We ran DFT (r2SCAN) on Ag$_{3}$AsCa$_{3}$P$_{2}$ (P$\bar{6}$2m, hexagonal) and found that its E$_{f}$ is -0.88 eV per atom.
We ran DFT-LDA on iron(II) selenide (P4/nmm, tetragonal) (remark: doubtful) and found that its mean density of states in a window of roughly ±0.2 eV centred on E$_{F}$ is 0.746 states/eV per atom and its mean magnitude of the group velocity on the Fermi surface is 2.506 10⁵ m/s.
When a (010) slab of orthorhombic zinc monoantimonide (11.5 Å thick) is calculated with DFT (PBEsol), the average nearest-neighbour interatomic distance is 2.599 Å, the distance between the top and bottom atomic planes of the slab is 9.651 Å and the minimum nearest-neighbour distance is 2.545 Å.
In experiments on Ba2CaMoO6 (I4/m), a = 5.906, c = 8.388 Å (tetragonal tilted double perovskite (a0a0c-), 100 K, synchrotron X-ray powder diffraction). When Ba$_{2}$CaMoO$_{6}$ (I4/m, tetragonal) is calculated with DFT (r2SCAN), the a-axis length is 5.918 Å and the length of lattice vector c is 8.429 Å.
When a neutral Si$_{Sn}$ center (site 2 of 3) in GeN$_{8}$Si$_{2}$Sn$_{3}$ (Pm, monoclinic) (28-atom supercell, referenced to the pure elements) is calculated with PET-OMat-S+D3(BJ) (machine-learned potential), the E$_{f}$ is -2.67 eV.
In the lab, CsCrCl3 (phase not stated) shows an ordered moment of 3.2 μB (for Cr, neutron diffraction). When beta-cesium chromium trichloride is calculated with DFT (PBEsol) (remark: not the ground state), the maximum local spin moment is 3.309 Bohr magnetons.
When a neutral Zr vacancy in ZrTa5C6 (P-3m1) (48-atom cell, from the pure elements) is calculated with DFT (r2SCAN), the E$_{f}$ is 5.79 eV.
When Cu substituting for Ru in RuNiAl2 (P4/mmm) (1 in 8) is calculated with DFT (PBE), the a-axis length is 2.991 Å, the length of lattice vector c is 5.748 Å, the average distance from the dopant site to its 14 nearest neighbors is 2.739 Å and the relative change in mean atomic volume is -0.426 %.
When a neutral Va$_{Ta}$ center (site 2 of 2) in MoP$_{4}$Ta$_{2}$W (Amm2, orthorhombic) (24-atom supercell, referenced to the pure elements) is calculated with PW91 (remark: doubtful: it includes the strain energy of another functional's geometry), the E$_{f}$ is 3.08 eV.
We ran DFT-LDA on CaSe$_{4}$Y$_{2}$ (Fd$\bar{3}$m, cubic) and found that its V/N is 29.0 A^3/atom.
We ran DFT (PBEsol) on Al$_{2}$C$_{2}$MnSc$_{5}$ (I4/mmm, tetragonal) and found that its mean density of states in a window of roughly ±0.4 eV centred on E$_{F}$ is 0.475 states/eV per atom, its spin polarization ratio near the Fermi energy is -0.44 % and its maximum local spin moment is 2.859 Bohr magnetons.
We ran PBE+D3(BJ) on a two-dimensional (2D) nanosheet of GaIn$_{2}$SSe$_{2}$ (Cm, monoclinic) (layer count 1) (remark: doubtful) and found that its IP is 5.89 eV.
We ran DFT (PBE) on the (110) surface of Ta2GaAl (Pmmm) (11.6 Å film) and found that its workfunction is 4.59 eV.
We ran DFT (PBE) on a neutral Ba$_{Sr}$ center (site 2 of 2) in Ba$_{2}$MoO$_{8}$RuSr$_{2}$ (Amm2, orthorhombic) (28-atom simulation cell) and found that its average nearest-neighbor outward relaxation at the defect site is 0.047 Å and its max. displacement of host atoms is 0.093 Å.
We ran optB88-vdW on Mg2GeSnN4 (Pc) and found that its V/N is 13.4 A^3/atom.
We ran DFT (PBE) on a neutral Va$_{Mo}$ center (site 1 of 2) in molybdenum mononitride (P6$_{3}$/mmc, hexagonal) (-1% biaxial strain in the (0001) plane, 32-atom supercell) and found that its mean density of states in a window of roughly ±0.4 eV centred on E$_{F}$ is 0.397 states/eV per atom.
When a (10$\bar{1}$0) slab of Al$_{2}$Si (P$\bar{3}$m1, trigonal) (17.2 Å thick) is calculated with PBE+D3, the mean density of states in a window of roughly ±0.2 eV centred on E$_{F}$ is 0.381 states/eV per atom.
When a Cd$_{Al}$ center in a sheet of aluminum monosulfide (on 1 of 18 sublattice sites) is calculated with hybrid DFT (HSE06) (remark: doubtful), the IP is 6.64 eV.
Experimentally, PbSe (Fm-3m) has a volume of 28.67 Å³/atom (298 K, diffraction). When B1 lead selenide is calculated with TPSS, the V/N is 29.8 A^3/atom.
We ran DFT (PBEsol) on CuGaO$_{8}$W$_{2}$ (P2, monoclinic) and found that its a-axis length is 4.598 Å, its lattice constant b is 5.634 Å and its length of lattice vector c is 4.923 Å.
We ran DFT (r2SCAN) on As$_{5}$In$_{6}$Sb (P3m1, trigonal) and found that its a-axis length is 4.360 Å and its length of lattice vector c is 21.59 Å.
When a (110) slab of B2 RuTi (6.5 Å thick) is calculated with PET-OMat-S (machine-learned potential), the surface energy σ is 2.54 J/m².
When a Ga$_{Si}$ center in Cr3Si-type trimolybdenum silicide (on 1 of 8 sublattice sites) is calculated with DFT (PBEsol), the substitution energy E$_{sub}$ is 0.60 eV.
We ran DFT (PBE) on the (010) surface of TiIrO4 (Cmmm) (13.1 Å film) and found that its mean density of states in a window of roughly ±0.2 eV centred on E$_{F}$ is 0.492 states/eV per atom.
When the (111) surface of Sc3Al (Pm-3m) (10.1 Å film) is calculated with DFT-LDA (remark: doubtful: it includes the strain energy of another functional's geometry), the surface energy σ is 1.47 J/m².
When a neutral Si-on-C antisite in Ge4SiC (P3m1) (24-atom cell, from the pure elements) is calculated with MACE-MPA-0 (machine-learned potential), the E$_{f}$ is -1.54 eV.
We ran r2SCAN+D3(BJ)-ATM on O substituting for N (site 3 of 4) in WMoN2 (P3m1) (1 in 16) and found that its mean density of states in a window of roughly ±0.4 eV centred on E$_{F}$ is 0.339 states/eV per atom.
When a neutral Va$_{O}$ center (next to 1 Ga and 3 Sc) in GaO$_{3}$Sc (Cm, monoclinic) (30-atom supercell, referenced to the pure elements) is calculated with SevenNet-l3i5 (machine-learned potential), the E$_{f}$ is 6.07 eV.
When a two-dimensional (2D) nanosheet of Se$_{8}$Sn$_{3}$Zr (P$\bar{3}$m1, trigonal) (layer count 1) is calculated with PBE+D3(BJ), the E$_{f}$ is -0.47 eV per atom.
When a neutral Ti$_{Nb}$ center in C$_{2}$NbTi (R$\bar{3}$m, rhombohedral) (28-atom supercell, referenced to the pure elements) is calculated with DFT (r2SCAN), the E$_{f}$ is -0.72 eV.
When a (11$\bar{2}$0) slab of ordered HgS$_{0.5}$Se$_{0.5}$ (P3m1, trigonal) (6.4 Å thick) is calculated with DFT (PBEsol), the calculated bandgap is 1.20 eV.
When NSTa (P4/nmm, tetragonal) is calculated with DFT (r2SCAN), the V/N is 12.8 A^3/atom.